Relaxed structures from a DFT study of Se on O's site in HfSiO4 (I41/amd)

They can include metastable forms and reference structures, such as a clean host or a free molecule. Learned potentials proposed many of the starting structures, and made any amorphous part.

A periodic cell (Hf42O167SeSi42, charge +1, atomic moments summing to 0.7 μB), relaxed in r2SCAN with forces of up to 0.11 eV/Å left:
252
Lattice="-13.1625 0 5.9708 -6.5812 -13.1625 0 3.2906 3.2906 14.927" pbc="T T T"
O -4.51 -8.203 0.334
Si -3.285 -4.947 0.742
O -6.598 -10.089 1.189
Se -6.483 -12.799 1.294
O -9.771 -12.731 1.827
O -3.287 -6.159 1.826
O -3.28 -3.73 1.823
Hf -3.284 -1.661 2.245
Si -6.579 -4.882 2.251
Si -6.581 -11.007 2.48
O -1.217 -1.8 2.647
O -7.801 -8.161 2.684
O -5.362 -8.171 2.685
O -5.355 -1.632 2.657
O -11.942 -11.532 3.313
O -7.799 -4.909 3.322
O -5.362 -4.906 3.323
O -7.826 -11.251 3.443
O -5.34 -11.203 3.463
Hf -9.869 -4.943 3.727
Hf -3.296 -4.937 3.738
Si -6.58 -1.64 3.728
Hf -9.898 -11.503 3.759
Si -6.583 -8.152 3.763
O -9.862 -2.869 4.135
O -3.298 -2.862 4.146
O -3.262 -0.427 4.138
O -9.896 -9.438 4.154
O -9.886 -7.009 4.154
O -3.287 -7.004 4.152
O 0.007 -0.407 4.734
O -13.167 -9.492 4.802
O -13.163 -7.077 4.8
O -6.579 -6.952 4.841
O -6.59 -2.851 4.813
O -6.585 -0.431 4.813
O -6.597 -9.37 4.859
Hf -13.176 -11.547 5.236
Si -9.882 -8.225 5.234
Hf -13.163 -5.065 5.18
Hf -6.585 -4.91 5.241
Si -9.883 -1.657 5.218
Si -3.288 -1.642 5.224
Hf -6.582 -11.493 5.309
O -17.691 -11.467 5.609
O -15.256 -11.546 5.649
O -11.099 -11.527 5.642
O -11.101 -4.957 5.635
O -8.665 -4.937 5.639
O -4.51 -4.923 5.64
O -2.074 -4.93 5.638
O -8.667 -11.537 5.675
O -15.24 -8.254 6.303
O -11.098 -8.249 6.312
O -8.666 -8.218 6.315
O -4.504 -8.224 6.308
O -11.117 -1.729 6.283
O -8.679 -1.631 6.312
O -4.51 -1.64 6.298
O -2.073 -1.637 6.304
Hf -13.17 -2.035 6.638
Si -16.485 -11.51 6.714
Si -9.891 -11.527 6.735
Hf -13.167 -8.304 6.72
Hf -6.586 -8.205 6.733
Si -9.881 -4.953 6.716
Si -3.292 -4.931 6.714
Hf -6.584 -1.653 6.717
O -13.171 -10.345 7.134
O -6.583 -10.306 7.144
O -13.161 -6.281 7.144
O -6.584 -6.145 7.144
O -13.169 -3.928 7.113
O -6.592 -3.716 7.136
O -6.582 0.403 7.138
O -0.001 0.421 7.129
O -16.465 -10.302 7.8
O -9.885 -10.309 7.81
O -9.883 -6.166 7.799
O -3.294 -6.15 7.786
O -9.874 -3.74 7.801
O -3.289 -3.716 7.797
O -9.997 0.428 7.793
O -3.316 0.422 7.811
Si -13.165 -11.551 8.222
Hf -16.451 -8.224 8.219
Hf -9.877 -8.236 8.218
Hf -3.287 -8.228 8.19
Si -13.163 -5.1 8.244
Si -6.584 -4.931 8.219
Hf -9.875 -1.675 8.217
Hf -3.292 -1.645 8.213
Si -0.001 1.632 8.22
O -14.383 -8.266 8.631
O -11.946 -8.278 8.638
O -7.799 -8.233 8.625
O -5.365 -8.23 8.623
O -11.931 -1.843 8.636
O -5.37 -1.657 8.621
O -7.806 -1.644 8.625
O -1.215 -1.648 8.617
O -14.393 -11.547 9.283
O -11.955 -11.53 9.303
O -14.381 -5.002 9.301
O -11.946 -5.001 9.302
O -7.8 -4.938 9.295
O -5.365 -4.93 9.29
O -1.218 1.63 9.292
O 1.221 1.633 9.284
Hf -16.434 -11.504 9.736
Si -13.166 -8.26 9.71
Si -6.582 -8.232 9.703
Hf -9.866 -4.949 9.709
Hf -3.289 -4.927 9.686
Si -13.159 -1.694 9.696
Si -6.585 -1.653 9.702
Si 0.001 -1.655 9.697
Hf -3.292 1.643 9.708
O -9.86 -9.451 10.126
O -16.422 -9.438 10.129
O -9.869 -7.019 10.117
O -3.29 -7.007 10.08
O -9.847 -2.874 10.124
O -3.29 -2.855 10.113
O -9.905 -0.434 10.102
O -3.29 -0.425 10.115
O -13.172 -9.468 10.796
O -6.581 -9.45 10.782
O -13.162 -7.036 10.785
O -6.587 -7.015 10.782
O -13.174 -2.873 10.818
O -6.587 -2.866 10.783
O -6.581 -0.436 10.781
O 0.007 -0.441 10.779
Si -3.291 -8.228 11.138
Si -16.448 -8.22 11.201
Si -9.869 -8.232 11.199
Hf -13.163 -4.958 11.213
Hf -6.582 -4.938 11.195
Si -9.875 -1.647 11.192
Si -3.291 -1.639 11.193
Hf -6.57 1.631 11.208
Hf 0.006 1.633 11.188
O -17.661 -11.551 11.647
O -15.229 -11.532 11.609
O -8.652 -4.956 11.61
O -11.087 -4.94 11.608
O -4.506 -4.911 11.593
O -2.071 -4.915 11.592
O -4.499 1.649 11.613
O 2.076 1.599 11.579
O -2.064 1.652 11.609
O -4.509 -8.206 12.221
O -15.234 -8.222 12.282
O -11.083 -8.233 12.278
O -8.651 -8.224 12.281
O -11.093 -1.649 12.269
O -8.658 -1.634 12.271
O -4.507 -1.63 12.273
O -2.073 -1.633 12.272
Hf -13.157 -8.24 12.69
Hf -6.592 -8.229 12.676
Si -9.869 -4.944 12.684
Si -3.288 -4.884 12.663
Hf -13.163 -1.663 12.688
Hf -6.582 -1.651 12.685
Hf -0.004 -1.658 12.678
Si -9.853 1.629 12.704
Si -3.279 1.661 12.685
O -13.154 -10.31 13.105
O -6.55 -10.304 13.102
O -13.157 -6.161 13.097
O -6.563 -6.157 13.105
O -13.162 -3.728 13.111
O -6.581 -3.724 13.094
O -6.574 0.422 13.101
O -0.001 0.42 13.094
O -3.291 -6.096 13.741
O -3.287 -3.672 13.749
O -16.437 -10.309 13.766
O -9.857 -10.289 13.767
O -9.869 -6.159 13.767
O -9.866 -3.727 13.758
O -9.848 0.416 13.783
O -3.275 0.448 13.767
Hf -3.29 -8.138 14.006
Hf -9.864 -8.224 14.185
Si -13.159 -4.948 14.183
Si -6.576 -4.935 14.18
Hf -9.869 -1.661 14.176
Hf -3.288 -1.601 14.174
Si -6.57 1.637 14.182
Si 0.012 1.636 14.172
O -14.373 -8.234 14.591
O -11.937 -8.234 14.594
O -7.769 -8.241 14.599
O -5.325 -8.201 14.581
O -11.945 -1.656 14.587
O -7.793 -1.662 14.588
O -5.359 -1.64 14.594
O -1.211 -1.64 14.59
O 1.245 1.58 15.24
O -14.378 -4.952 15.256
O -11.942 -4.948 15.257
O -7.792 -4.944 15.258
O -5.36 -4.903 15.26
O -7.786 1.637 15.259
O -5.352 1.642 15.258
O -1.191 1.663 15.267
Si -13.157 -8.235 15.669
Si -6.544 -8.22 15.671
Hf -9.868 -4.948 15.661
Hf -3.291 -4.806 15.652
Si -6.578 -1.65 15.669
Hf -9.862 1.621 15.664
Hf -3.281 1.665 15.669
O -16.453 -9.46 16.066
O -9.865 -9.44 16.085
O -9.867 -7.017 16.086
O -9.869 -2.886 16.071
O -3.285 -2.797 16.089
O -9.87 -0.457 16.083
O -3.283 -0.387 16.091
O -13.167 -2.873 16.746
O -6.585 -0.435 16.749
O -13.158 -9.45 16.752
O -13.152 -7.019 16.75
O -6.566 -7.006 16.752
O -6.577 -2.863 16.755
Si -9.87 -8.229 17.167
Hf -13.16 -4.943 17.157
Hf -6.58 -4.929 17.171
Si -9.871 -1.676 17.153
Hf -6.577 1.635 17.157
O -11.088 -4.968 17.571
O -8.653 -4.964 17.571
O -8.65 1.6 17.554
O -4.504 1.659 17.578
O -15.235 -8.208 18.19
O -11.087 -8.24 18.248
O -11.087 -1.702 18.235
O -8.657 -1.697 18.237
Hf -13.151 -8.232 18.641
Si -9.872 -4.994 18.642
Si -9.87 1.619 18.627
O -13.169 -6.161 19.069
O -13.161 -3.729 19.066
O -6.612 2.86 19.077
O -9.876 0.344 19.677
O -9.875 2.842 19.666
Si -13.165 -4.942 20.15
O -11.938 -1.676 20.557

A periodic cell (Hf42O167SeSi42, charge +3, atomic moments summing to 0.7 μB), relaxed in r2SCAN with forces of up to 0.11 eV/Å left:
252
Lattice="-13.1625 0 5.9708 -6.5812 -13.1625 0 3.2906 3.2906 14.927" pbc="T T T"
O -4.507 -8.094 0.327
Si -3.294 -4.9 0.723
O -6.364 -10.042 1.256
Se -7.102 -12.517 1.717
O -9.889 -12.729 1.767
O -3.277 -6.117 1.816
O -3.32 -3.717 1.833
Si -6.574 -4.891 2.235
Hf -3.332 -1.67 2.24
Si -5.42 -10.097 2.577
O -7.785 -8.002 2.559
O -5.384 -1.628 2.65
O -5.29 -8.332 2.688
O -1.247 -1.873 2.704
O -7.783 -11.867 3.208
O -11.964 -11.523 3.312
O -5.369 -4.962 3.327
O -7.788 -4.938 3.317
Hf -9.918 -11.527 3.689
Si -6.662 -8.147 3.68
Hf -9.875 -4.925 3.727
Hf -3.29 -4.916 3.749
Si -6.6 -1.631 3.731
O -9.8 -9.44 4.102
O -9.856 -7.01 4.134
O -3.279 -7.032 4.12
O -3.305 -0.441 4.108
O -6.498 -9.702 4.156
O -3.342 -2.873 4.155
O -9.89 -2.848 4.159
O -13.151 -9.457 4.803
O -13.156 -7.036 4.804
O -6.584 -2.856 4.804
O 0.053 -0.506 4.776
O -6.604 -0.42 4.819
O -6.568 -7.103 4.866
Hf -6.545 -11.659 5.157
Hf -13.18 -11.521 5.242
Si -9.823 -8.236 5.201
Hf -13.159 -4.984 5.192
Hf -6.588 -4.901 5.221
Si -9.884 -1.632 5.237
Si -3.299 -1.64 5.214
O -8.622 -11.511 5.535
O -11.071 -11.509 5.602
O -11.09 -4.955 5.632
O -4.519 -4.952 5.632
O -8.652 -4.943 5.626
O -2.085 -4.94 5.626
O -17.795 -11.61 5.677
O -15.321 -11.403 5.711
O -15.237 -8.26 6.308
O -8.581 -8.269 6.256
O -4.539 -8.27 6.265
O -11.04 -8.248 6.282
O -11.104 -1.627 6.327
O -8.67 -1.644 6.321
O -4.509 -1.625 6.299
O -2.064 -1.646 6.272
Si -16.572 -11.538 6.731
Si -9.828 -11.512 6.66
Hf -13.106 -8.263 6.68
Si -9.869 -4.955 6.707
Si -3.298 -4.937 6.709
Hf -6.58 -1.633 6.717
Hf -6.561 -8.159 6.829
Hf -13.16 -1.888 6.755
O -6.556 -10.28 6.999
O -13.135 -10.308 7.12
O -13.17 -6.234 7.128
O -6.586 -6.122 7.137
O -13.159 -3.846 7.116
O -6.589 -3.703 7.113
O -6.59 0.437 7.122
O 0.013 0.44 7.083
O -9.826 -10.299 7.747
O -3.241 0.439 7.745
O -16.915 -10.24 7.793
O -9.85 -6.179 7.776
O -3.304 -6.16 7.776
O -9.876 -3.739 7.788
O -3.293 -3.715 7.781
O -9.836 0.461 7.841
Si -6.555 -11.476 8.144
Si -13.128 -11.518 8.206
Hf -9.862 -8.242 8.202
Hf -3.27 -8.226 8.198
Hf -16.313 -8.091 8.171
Si -13.165 -5.044 8.226
Si -6.589 -4.898 8.212
Hf -9.857 -1.684 8.212
Hf -3.287 -1.631 8.188
O -14.343 -8.273 8.616
O -11.923 -8.258 8.607
O -7.78 -8.221 8.626
O -5.36 -8.209 8.632
O -11.948 -1.785 8.62
O -7.796 -1.642 8.622
O -5.364 -1.622 8.611
O -1.21 -1.635 8.604
O -1.186 1.694 9.234
O -18.379 -11.53 9.301
O -14.361 -11.473 9.268
O -11.914 -11.526 9.276
O -14.388 -4.99 9.287
O -11.945 -4.996 9.286
O -7.805 -4.919 9.285
O -5.369 -4.912 9.275
O 1.231 1.691 9.251
Hf -9.832 -11.512 9.662
Si -13.122 -8.26 9.703
Si -6.574 -8.212 9.723
Hf -9.875 -4.963 9.702
Hf -3.299 -4.91 9.674
Si -13.158 -1.766 9.708
Si -6.574 -1.629 9.698
Si 0.001 -1.629 9.693
Hf -16.328 -11.639 9.822
O -16.468 -9.48 10.084
O -9.867 -9.447 10.092
O -9.875 -7.025 10.101
O -3.29 -6.986 10.095
O -9.868 -2.899 10.114
O -3.293 -2.838 10.099
O -9.866 -0.49 10.131
O -3.274 -0.407 10.082
O -13.146 -9.47 10.781
O -6.575 -9.427 10.79
O -13.16 -7.041 10.773
O -6.587 -6.99 10.779
O -13.137 -2.929 10.825
O -6.575 -2.842 10.777
O -6.591 -0.407 10.772
O 0.013 -0.405 10.765
Si -16.464 -8.258 11.175
Si -9.886 -8.237 11.184
Si -3.298 -8.2 11.164
Hf -13.16 -4.979 11.214
Hf -6.602 -4.908 11.183
Si -9.867 -1.709 11.216
Si -3.289 -1.615 11.173
Hf -6.52 1.641 11.22
Hf 0.015 1.661 11.185
O -17.639 -11.571 11.628
O -15.208 -11.554 11.641
O -11.096 -4.958 11.609
O -8.669 -4.939 11.602
O -4.524 -4.909 11.574
O -2.08 -4.894 11.586
O -4.479 1.661 11.599
O -2.048 1.669 11.585
O 2.08 1.708 11.645
O -15.251 -8.248 12.258
O -11.102 -8.236 12.265
O -8.672 -8.225 12.262
O -4.514 -8.196 12.251
O -11.084 -1.674 12.286
O -8.649 -1.664 12.284
O -4.505 -1.595 12.255
O -2.072 -1.608 12.255
Si -3.307 -4.869 12.632
Hf -13.166 -8.239 12.687
Hf -6.625 -8.202 12.674
Si -9.881 -4.941 12.687
Hf -13.155 -1.684 12.705
Hf -6.576 -1.631 12.685
Hf 0 -1.623 12.669
Si -9.853 1.627 12.726
Si -3.26 1.679 12.672
O -13.164 -10.302 13.109
O -6.572 -10.272 13.125
O -13.177 -6.168 13.099
O -6.619 -6.126 13.071
O -13.168 -3.738 13.115
O -6.597 -3.696 13.089
O -6.565 0.438 13.112
O 0.016 0.45 13.094
O -3.311 -6.074 13.736
O -3.321 -3.651 13.71
O -16.438 -10.299 13.77
O -9.858 -10.277 13.761
O -9.885 -6.153 13.771
O -9.878 -3.724 13.768
O -9.854 0.419 13.799
O -3.275 0.467 13.757
Hf -3.354 -8.104 14.08
Hf -3.287 -1.567 14.149
Hf -9.898 -8.215 14.178
Si -13.173 -4.954 14.185
Si -6.619 -4.919 14.154
Hf -9.864 -1.651 14.194
Si -6.585 1.65 14.198
Si 0.006 1.658 14.184
O -5.412 -8.108 14.528
O -14.385 -8.224 14.593
O -11.963 -8.222 14.595
O -7.834 -8.192 14.584
O -11.944 -1.636 14.588
O -7.791 -1.623 14.593
O -5.352 -1.628 14.598
O -1.213 -1.617 14.571
O -5.388 -4.922 15.218
O -14.39 -4.945 15.257
O -11.958 -4.945 15.265
O -7.811 -4.929 15.258
O -1.214 1.647 15.262
O 1.22 1.617 15.286
O -7.801 1.654 15.285
O -5.368 1.662 15.271
Hf -3.346 -4.778 15.539
Si -6.611 -8.186 15.64
Si -13.172 -8.217 15.681
Hf -9.891 -4.933 15.664
Si -6.577 -1.619 15.671
Hf -9.869 1.656 15.702
Hf -3.301 1.679 15.669
O -16.452 -9.422 16.073
O -9.905 -9.428 16.092
O -9.902 -7.001 16.098
O -9.874 -2.855 16.084
O -3.234 -2.802 16.064
O -9.873 -0.409 16.114
O -3.29 -0.387 16.089
O -13.169 -2.843 16.744
O -6.593 -2.842 16.745
O -13.177 -9.425 16.772
O -13.175 -7.002 16.765
O -6.56 -7.003 16.752
O -6.582 -0.412 16.765
Hf -6.609 -4.903 17.142
Si -9.907 -8.217 17.174
Hf -13.168 -4.917 17.155
Si -9.872 -1.641 17.167
Hf -6.59 1.661 17.185
O -11.097 -4.946 17.579
O -8.655 -4.942 17.573
O -8.664 1.725 17.643
O -4.527 1.663 17.588
O -15.266 -8.191 18.247
O -11.107 -8.217 18.284
O -11.085 -1.651 18.251
O -8.657 -1.656 18.25
Si -9.875 -4.954 18.643
Hf -13.18 -8.211 18.654
Si -9.883 1.717 18.727
O -13.225 -6.144 19.089
O -13.131 -3.703 19.055
O -6.576 2.892 19.105
O -9.869 0.437 19.752
O -9.918 2.905 19.885
Si -13.174 -4.907 20.142
O -11.937 -1.635 20.564

A periodic cell (Hf42O167SeSi42, charge +6), relaxed in r2SCAN:
252
Lattice="-13.1625 0 5.9708 -6.5812 -13.1625 0 3.2906 3.2906 14.927" pbc="T T T"
O -4.521 -8.156 0.323
Si -3.288 -4.828 0.705
O -6.287 -10.189 1.683
O -3.281 -6.057 1.787
O -3.28 -3.661 1.826
O -9.916 -12.716 1.901
Se -6.81 -11.831 2.016
Si -6.575 -4.881 2.237
Hf -3.324 -1.62 2.253
O -7.804 -8.072 2.58
O -1.182 -1.542 2.611
O -5.319 -8.218 2.658
O -5.373 -1.614 2.661
Si -5.085 -9.911 3.033
O -7.827 -11.621 3.306
O -7.786 -4.928 3.317
O -5.358 -4.944 3.314
O -11.996 -11.507 3.357
Si -6.679 -8.081 3.698
Hf -9.877 -4.915 3.725
Si -6.596 -1.612 3.734
Hf -10.008 -11.507 3.777
Hf -3.29 -4.881 3.756
O -9.846 -9.434 4.14
O -3.295 -7.065 4.079
O -9.868 -7.002 4.136
O -9.878 -2.832 4.143
O -3.275 -2.837 4.139
O -3.295 -0.411 4.171
O -6.331 -9.584 4.315
O -13.175 -9.461 4.812
O -13.167 -7.044 4.799
O -6.585 -2.836 4.806
O -6.612 -0.403 4.826
O 0.023 -0.434 4.811
O -6.612 -7.03 4.868
Si -9.85 -8.218 5.214
Hf -13.162 -4.999 5.178
Hf -6.595 -4.867 5.229
Si -9.879 -1.619 5.222
Si -3.288 -1.634 5.241
Hf -6.579 -11.626 5.336
Hf -13.209 -11.517 5.271
O -8.655 -11.497 5.608
O -11.102 -4.954 5.63
O -8.66 -4.933 5.626
O -4.516 -4.939 5.62
O -2.092 -4.936 5.611
O -11.108 -11.504 5.654
O -15.354 -11.396 5.705
O -17.864 -11.601 5.789
O -8.598 -8.27 6.25
O -15.249 -8.226 6.271
O -11.06 -8.23 6.3
O -4.587 -8.218 6.278
O -11.104 -1.629 6.308
O -8.674 -1.635 6.318
O -4.51 -1.643 6.308
O -2.062 -1.646 6.305
Si -9.866 -11.513 6.718
Hf -13.111 -8.255 6.675
Si -9.88 -4.962 6.701
Si -3.298 -4.939 6.707
Hf -13.16 -1.878 6.715
Hf -6.576 -1.629 6.724
Si -16.565 -11.512 6.767
Hf -6.605 -8.126 6.826
O -13.164 -10.301 7.137
O -6.56 -10.288 7.054
O -13.196 -6.216 7.118
O -6.592 -6.109 7.148
O -13.164 -3.803 7.135
O -6.59 -3.693 7.117
O -6.614 0.443 7.137
O 0.003 0.442 7.141
O -9.86 -10.295 7.788
O -9.857 -6.182 7.778
O -3.294 -6.176 7.756
O -9.9 -3.744 7.779
O -3.299 -3.728 7.791
O -3.27 0.429 7.782
O -16.855 -10.231 7.86
O -9.852 0.461 7.857
Hf -16.307 -7.992 8.071
Si -13.133 -11.513 8.22
Si -6.564 -11.477 8.209
Hf -9.896 -8.244 8.216
Hf -3.301 -8.239 8.173
Si -13.171 -5.03 8.22
Si -6.592 -4.885 8.222
Hf -9.846 -1.722 8.187
Hf -3.292 -1.645 8.211
O -14.397 -8.295 8.624
O -11.962 -8.241 8.603
O -7.813 -8.213 8.609
O -5.384 -8.21 8.619
O -11.955 -1.6 8.585
O -7.805 -1.648 8.629
O -5.372 -1.623 8.62
O -1.213 -1.648 8.616
O -18.459 -11.575 9.337
O -14.374 -11.474 9.283
O -11.93 -11.529 9.298
O -14.398 -4.976 9.276
O -11.954 -4.995 9.282
O -7.811 -4.904 9.289
O -5.374 -4.908 9.29
O -1.204 1.686 9.271
O 1.231 1.676 9.285
Si -13.159 -8.257 9.698
Si -6.604 -8.214 9.689
Hf -9.877 -4.984 9.699
Hf -3.302 -4.916 9.682
Si -13.152 -1.654 9.701
Si -6.58 -1.634 9.707
Si 0 -1.638 9.7
Hf -3.263 1.637 9.693
Hf -16.276 -11.786 9.845
O -16.852 -9.539 10.07
O -9.893 -9.453 10.11
O -9.896 -7.037 10.11
O -3.338 -6.998 10.069
O -9.9 -2.933 10.102
O -3.3 -2.859 10.114
O -9.853 -0.553 10.142
O -3.279 -0.422 10.104
O -13.174 -2.881 10.747
O -13.159 -9.47 10.771
O -6.616 -9.433 10.756
O -13.197 -7.037 10.765
O -6.628 -6.996 10.753
O -6.574 -2.847 10.789
O -6.608 -0.412 10.782
O 0.009 -0.417 10.779
Si -3.346 -8.219 11.108
Si -16.561 -8.246 11.158
Si -9.933 -8.245 11.19
Hf -13.165 -4.961 11.191
Hf -6.591 -4.903 11.188
Si -9.877 -1.776 11.231
Si -3.293 -1.635 11.186
Hf -6.499 1.635 11.238
Hf 0.022 1.64 11.193
O -17.642 -11.61 11.628
O -15.214 -11.561 11.634
O -11.099 -4.971 11.607
O -8.659 -4.968 11.61
O -4.519 -4.962 11.607
O -2.085 -4.951 11.609
O -4.469 1.656 11.614
O -2.039 1.677 11.604
O 2.089 1.677 11.635
O -15.305 -8.351 12.17
O -11.131 -8.239 12.28
O -8.717 -8.231 12.287
O -4.533 -8.217 12.267
O -11.104 -1.699 12.28
O -8.658 -1.71 12.288
O -4.507 -1.616 12.271
O -2.079 -1.63 12.27
Hf -6.714 -8.218 12.549
Hf -13.198 -8.244 12.656
Si -9.88 -4.962 12.683
Si -3.304 -4.928 12.67
Hf -13.167 -1.696 12.722
Hf -6.581 -1.65 12.699
Hf -0.002 -1.622 12.669
Si -9.857 1.609 12.731
Si -3.249 1.679 12.687
O -13.16 -10.308 13.099
O -6.507 -10.245 13.099
O -13.201 -6.175 13.082
O -6.536 -6.188 13.088
O -13.177 -3.744 13.082
O -6.586 -3.738 13.096
O -6.559 0.428 13.109
O 0.012 0.47 13.1
O -16.463 -10.311 13.757
O -9.839 -10.268 13.77
O -9.866 -6.179 13.767
O -3.29 -6.135 13.816
O -9.882 -3.748 13.768
O -3.322 -3.701 13.75
O -9.851 0.4 13.797
O -3.265 0.468 13.769
Hf -3.212 -8.213 13.883
Hf -3.292 -1.568 14.142
Hf -9.927 -8.221 14.201
Si -13.182 -4.96 14.166
Si -6.601 -4.963 14.16
Hf -9.866 -1.674 14.196
Si -6.574 1.644 14.191
Si 0.022 1.692 14.178
O -7.45 -8.21 14.536
O -14.401 -8.234 14.554
O -11.956 -8.227 14.58
O -11.949 -1.648 14.589
O -7.79 -1.64 14.591
O -5.349 -1.643 14.598
O -1.219 -1.593 14.575
O -11.962 -4.953 15.242
O -5.369 -4.975 15.237
O -4.801 -8.268 15.345
O -7.801 -4.954 15.257
O -14.393 -4.942 15.253
O -7.793 1.65 15.272
O -5.354 1.662 15.264
O -1.193 1.695 15.264
O 1.244 1.687 15.267
Si -13.186 -8.225 15.644
Hf -3.353 -4.762 15.578
Hf -9.894 -4.934 15.653
Si -6.576 -1.63 15.669
Hf -9.86 1.625 15.691
Hf -3.285 1.671 15.671
Si -6.452 -8.21 15.785
O -16.5 -9.445 16.046
O -9.847 -9.418 16.078
O -9.849 -7.016 16.075
O -9.872 -2.872 16.079
O -3.253 -2.817 16.076
O -9.872 -0.43 16.106
O -3.282 -0.391 16.082
O -13.167 -9.429 16.741
O -13.173 -7.013 16.733
O -13.171 -2.853 16.748
O -6.582 -2.85 16.745
O -6.578 -6.984 16.819
O -6.578 -0.419 16.758
Hf -13.18 -4.917 17.133
Si -9.885 -8.215 17.168
Hf -6.649 -4.895 17.162
Si -9.872 -1.659 17.163
Hf -6.577 1.648 17.162
O -11.115 -4.973 17.57
O -8.677 -4.948 17.572
O -8.65 1.7 17.616
O -4.515 1.687 17.58
O -15.252 -8.22 18.148
O -11.086 -1.669 18.245
O -8.657 -1.665 18.245
O -11.107 -8.217 18.253
Hf -13.118 -8.215 18.584
Si -9.899 -4.964 18.64
Si -9.866 1.662 18.692
O -13.164 -3.71 19.047
O -13.24 -6.176 19.077
O -6.592 2.919 19.102
O -9.864 0.412 19.745
O -9.875 2.867 19.842
Si -13.194 -4.926 20.108
O -11.936 -1.6 20.548
